Calculated properties

| compound | space group | case | functional | result | observed |
|---|---|---|---|---|---|
| Nb2Os3Sn2 | R3m, #160 | - | mBEEF | calculated smallest direct gap 0.958 eV | - |
| magnesium orthotitanate | P-3m1, #164 | - | GW (G0W0@HSE06) | calculated smallest direct gap 7.253 eV | - |
| ordered Hf0.5Zr0.5O2 | P-4m2, #115 | strained +1.5% in shear between [001] and [110] | r²SCAN | calculated smallest direct gap 4.929 eV | - |
| ZrRhBi | F-43m | -2% biaxial strain in the (001) plane | HSE | calculated smallest direct gap 1.802 eV | - |
| Ag2MgS4Si | P-42m, #111 | - | HSE | calculated smallest direct gap 2.745 eV | - |
| ordered Sc0.2In0.6Ga0.2N | R3m, #160 | - | HSE | calculated smallest direct gap 1.441 eV | - |
| magnesium cyanamide | R-3m, #166 | - | N12 | calculated smallest direct gap 4.817 eV | - |
| CdGa4Sb4Se | R3m, #160 | - | HISS | calculated smallest direct gap 1.138 eV; hole mass (harmonic mean over directions) 0.135 m_e | - |
| RbLi2PBr6 | R-3 | - | SCAN | calculated smallest direct gap 3.161 eV | - |
| strontium aluminate | C2, #5 | -1.5% equibiaxial strain in (010) | HSE | calculated smallest direct gap 6.129 eV | unstrained SrAl2O4 (P21): band gap 6.5 eV |
| ordered In0.4Sc0.2Al0.4N | R3m, #160 | - | r²SCAN | calculated smallest direct gap 1.532 eV | - |
| CdZn2SSe2 | Cm | - | AM05 | calculated smallest direct gap 0.976 eV | - |